First-principles data

We ran MS2 on body-centered cubic Ta and found that its electronic density of states near the Fermi level (within about 0.2 eV) is 1.289 states/eV per atom and its average band velocity magnitude at EF is 6.187 10⁵ m/s.

We ran DFT-PBEsol on Ce₂RuAlO₆ [#123] (at a pressure of 10 GPa) (remark: doubtful) and found that its electronic density of states near the Fermi level (within about 0.2 eV) is 1.265 states/eV per atom.

When InGaNSb [#160] (biaxial ε∥ = +1.6%, (0001) plane) is calculated with DFT-PBE, the electronic density of states near the Fermi level (within about 0.2 eV) is 0.207 states/eV per atom.

When ordered NiSi₀.₂₅Ge₀.₇₅ [#6] (biaxial ε∥ = -2%, (001) plane) is calculated with DFT-r2SCAN, the electronic density of states near the Fermi level (within about 0.2 eV) is 0.312 states/eV per atom, the E(ε) − E(0) is 9.024 meV/atom and the average of the two in-plane principal stresses (tension taken as positive) is -5.478 GPa.

When ThCr2Si2-type LaCo₂Si₂ is calculated with DFT-PBE, the electronic density of states near the Fermi level (within about 0.2 eV) is 0.737 states/eV per atom.

We ran DFT-PBEsol on MnCoAgSn [#216] (under uniaxial strain of +0.8% in the [111] direction) and found that its electronic density of states near the Fermi level (within about 0.2 eV) is 0.810 states/eV per atom, its average band velocity magnitude at EF is 3.663 10⁵ m/s, its spin polarization P close to the Fermi level is -38.22 % and its maximum local spin moment is 3.448 μ_B.

We ran DFT-PBEsol on TaTiSi₄ [#38] and found that its electronic density of states near the Fermi level (within about 0.2 eV) is 0.439 states/eV per atom.

When cubic perovskite KCrF₃ (at a pressure of 4 GPa) is calculated with DFT (LDA), the electronic density of states near the Fermi level (within about 0.2 eV) is 0.174 states/eV per atom, the spin polarization P close to the Fermi level is 100 % and the maximum local spin moment is 3.712 μ_B. Measurements on KCrF3 (monoclinic perovskite (I112/m), C2/m) at ambient pressure find an ordered moment of 3.34 μB (for Cr, 10 K, neutron powder diffraction).

We ran WC on CsSn₂PCl₆ [#123] and found that its electronic density of states near the Fermi level (within about 0.2 eV) is 1.445 states/eV per atom.

When a nanosheet of SnS₂ (keeping the WS₂ lattice) is calculated with WC, the electronic density of states near the Fermi level (within about 0.2 eV) is 0.545 states/eV per atom.

We ran DFT-PBE on CaMnFeP2 [I-4m2] (on the lattice of CaMnFeAs2) and found that its electronic density of states near the Fermi level (within about 0.2 eV) is 0.858 states/eV per atom, its spin polarization P close to the Fermi level is -47.69 % and its maximum local spin moment is 1.034 μ_B.

We ran WC on Na [P63/mmc] and found that its electronic density of states near the Fermi level (within about 0.2 eV) is 0.466 states/eV per atom and its average band velocity magnitude at EF is 10.23 10⁵ m/s.